## NpRh₂Al₂ [I4/mmm, #139]
DFT (PBE) results
volume per atom: 18.2 Å3/atom

## MoAs₂ [C2/m, #12]
r2SCAN meta-GGA results
volume per atom: 17.0 Å3/atom
lab value: MoAs2 (C2): volume = 16.77 Å³/atom (diffraction)

## KFeAlH₆ [F4̄3m, #216], no spin
DFT (PBE) results
volume per atom: 9.7 Å3/atom

## V2B2O5 [P-1]
r2SCAN+U results
volume per atom: 10.1 Å3/atom

## Rb2BaPb [Fm-3m]
r2SCAN+rVV10 results
volume per atom: 43.4 Å3/atom

## U₃HfSb₅ [P6₃/mcm, #193]
r2SCAN+rVV10 results
volume per atom: 25.9 Å3/atom

## CsLi3Cd2Se4 [I-4m2]
r2SCAN meta-GGA results
volume per atom: 25.8 Å3/atom

## CsMgBr₃ [P6₃/mmc, #194]
r2SCAN+rVV10 results
volume per atom: 31.8 Å3/atom

## SrCu₂Sb₂ [P4/nmm, #129]
DFT (PBE) results
volume per atom: 23.0 Å3/atom

## SrRu₂As₂ [I4/mmm, #139]
DFT (PBEsol) results
volume per atom: 19.0 Å3/atom

## TlAu3S2 [R-3m]
r2SCAN+rVV10 results
volume per atom: 27.3 Å3/atom

## Li₆AlN₃ [C2/m, #12]
DFT (PBE) results
volume per atom: 8.9 Å3/atom

## NaCrSnO₄ [Pm, #6]
r2SCAN meta-GGA results
volume per atom: 12.9 Å3/atom

## WOs [Pmma, #51]
DFT (PBE) results
volume per atom: 15.2 Å3/atom

## Na₂Fe₂OSe₂ [I4/mmm, #139]
r2SCAN meta-GGA results
volume per atom: 17.4 Å3/atom

## Y₂H₃ [R3̄m, #166]
DFT (PBE) results
volume per atom: 14.1 Å3/atom